With band alignment in G0W0 (on r2SCAN's bands), we obtain for the (010) surface of TlBi(PO4)2 [Pm] a G₀W₀ ionization energy (IE) of the lowest-energy facet of 8.48 eV and an E_vac − E_CBM (G_0W_0) of 6.57 eV. Calculations on the (100) surface of ZnAl2Se4 [I-4] with band alignment in G0W0 (on r2SCAN's bands) yield a G₀W₀ ionization energy (IE) of the lowest-energy facet of 8.17 eV and an E_vac − E_CBM (G_0W_0) of 4.19 eV. Calculations on the (0001) surface of LiBiO3 [R-3] with band alignment in G0W0 (on r2SCAN's bands) yield a G₀W₀ ionization energy (IE) of the lowest-energy facet of 8.29 eV and an E_vac − E_CBM (G_0W_0) of 5.35 eV. With band alignment in G0W0 (on r2SCAN's bands), we obtain for the (0001) surface of GeI2 [No. 166] a G₀W₀ ionization energy (IE) of the lowest-energy facet of 6.73 eV and an E_vac − E_CBM (G_0W_0) of 3.83 eV. Calculations on the (100) surface of PdS6Cl2 [P21/c] with band alignment in G0W0 (on r2SCAN's bands) yield a G₀W₀ ionization energy (IE) of the lowest-energy facet of 7.69 eV and an E_vac − E_CBM (G_0W_0) of 4.44 eV. Calculations on the (100) surface of ZnW2O2S5 [C2] with band alignment in G0W0 (on r2SCAN's bands) yield a G₀W₀ ionization energy (IE) of the lowest-energy facet of 7.97 eV and an E_vac − E_CBM (G_0W_0) of 5.23 eV. With band alignment in G0W0 (on r2SCAN's bands), we obtain for the (0001) surface of Tl2SrXeS2 [No. 156] a G₀W₀ ionization energy (IE) of the lowest-energy facet of 4.65 eV and an E_vac − E_CBM (G_0W_0) of 2.63 eV. Calculations on the (100) surface of CdSb2O4 [No. 11] with band alignment in G0W0 (on r2SCAN's bands) yield a G₀W₀ ionization energy (IE) of the lowest-energy facet of 6.05 eV and an E_vac − E_CBM (G_0W_0) of 2.25 eV. With band alignment in G0W0 (on r2SCAN's bands), we obtain for the (001) surface of TlLaOF2 [No. 129] a G₀W₀ ionization energy (IE) of the lowest-energy facet of 5.92 eV and an E_vac − E_CBM (G_0W_0) of 1.75 eV. Calculations on the (10-14) surface of BaPb(BO3)2 [No. 148] with band alignment in G0W0 (on r2SCAN's bands) yield a G₀W₀ ionization energy (IE) of the lowest-energy facet of 7.66 eV and an E_vac − E_CBM (G_0W_0) of 3.35 eV. Measurements on CsPbI3 (orthorhombic perovskite, Pnma) find an ionisation energy of 6.25 eV (film, UPS with fitted band onset). With band alignment in G0W0 (on r2SCAN's bands), we obtain for the (100) surface of alpha-CsPbI3 [Pm-3m] a G₀W₀ ionization energy (IE) of the lowest-energy facet of 6.25 eV and an E_vac − E_CBM (G_0W_0) of 3.74 eV. Calculations on the (111) surface of LuBiO4 [No. 125] with band alignment in G0W0 (on r2SCAN's bands) yield a G₀W₀ ionization energy (IE) of the lowest-energy facet of 8.06 eV and an E_vac − E_CBM (G_0W_0) of 5.96 eV. Calculations on the (0001) surface of ArHgAs4O6 [No. 191] with band alignment in G0W0 (on r2SCAN's bands) yield a G₀W₀ ionization energy (IE) of the lowest-energy facet of 8.63 eV and an E_vac − E_CBM (G_0W_0) of 3.99 eV. Calculations on the (0001) surface of ZrNCl [No. 164] with band alignment in G0W0 (on r2SCAN's bands) yield a G₀W₀ ionization energy (IE) of the lowest-energy facet of 7.66 eV and an E_vac − E_CBM (G_0W_0) of 4.61 eV. Calculations on the (10-14) surface of PbCd(BO3)2 [No. 148] with band alignment in G0W0 (on r2SCAN's bands) yield a G₀W₀ ionization energy (IE) of the lowest-energy facet of 8.59 eV and an E_vac − E_CBM (G_0W_0) of 5.21 eV. Measurements on ZnO (P63mc) find an ionisation energy of 7.82 eV (photothreshold) and an electron affinity of 4.45 eV. With band alignment in G0W0 (on r2SCAN's bands), we obtain for the (100) surface of body-centered tetragonal ZnO a G₀W₀ ionization energy (IE) of the lowest-energy facet of 7.40 eV and an E_vac − E_CBM (G_0W_0) of 4.49 eV. With band alignment in G0W0 (on r2SCAN's bands), we obtain for the (100) surface of WOS2 [C2221] a G₀W₀ ionization energy (IE) of the lowest-energy facet of 7.09 eV and an E_vac − E_CBM (G_0W_0) of 5.00 eV. Calculations on the (0001) surface of r-BS [No. 166] with band alignment in G0W0 (on r2SCAN's bands) yield a G₀W₀ ionization energy (IE) of the lowest-energy facet of 6.26 eV and an E_vac − E_CBM (G_0W_0) of 2.80 eV. With band alignment in G0W0 (on r2SCAN's bands), we obtain for the (010) surface of Li2PbZnO4 [Pmn21] a G₀W₀ ionization energy (IE) of the lowest-energy facet of 7.40 eV and an E_vac − E_CBM (G_0W_0) of 4.65 eV. With band alignment in G0W0 (on r2SCAN's bands), we obtain for the (001) surface of PbIF [No. 129] a G₀W₀ ionization energy (IE) of the lowest-energy facet of 7.67 eV and an E_vac − E_CBM (G_0W_0) of 4.26 eV. With band alignment in G0W0 (on r2SCAN's bands), we obtain for the (11-26) surface of CdUO4 [R-3m] a G₀W₀ ionization energy (IE) of the lowest-energy facet of 8.19 eV and an E_vac − E_CBM (G_0W_0) of 4.04 eV. Calculations on the (100) surface of ZnInAlSe4 [No. 82] with band alignment in G0W0 (on r2SCAN's bands) yield a G₀W₀ ionization energy (IE) of the lowest-energy facet of 7.90 eV and an E_vac − E_CBM (G_0W_0) of 4.98 eV. Calculations on the (010) surface of GeSi6C7 [No. 36] with G₀W₀@r2SCAN, with the vacuum from r2SCAN yield a G₀W₀ ionization energy (IE) of the lowest-energy facet of 6.26 eV and an E_vac − E_CBM (G_0W_0) of 2.93 eV. With band alignment in G0W0 (on r2SCAN's bands), we obtain for the (11-1) surface of ZnTeO4 [P21/c] a G₀W₀ ionization energy (IE) of the lowest-energy facet of 9.04 eV and an E_vac − E_CBM (G_0W_0) of 6.19 eV. With band alignment in G0W0 (on r2SCAN's bands), we obtain for the (0001) surface of Na2B3N3S [No. 150] a G₀W₀ ionization energy (IE) of the lowest-energy facet of 4.90 eV and an E_vac − E_CBM (G_0W_0) of 0.79 eV. With band alignment in G0W0 (on r2SCAN's bands), we obtain for the (001) surface of HfNBr [No. 59] a G₀W₀ ionization energy (IE) of the lowest-energy facet of 7.18 eV and an E_vac − E_CBM (G_0W_0) of 3.66 eV.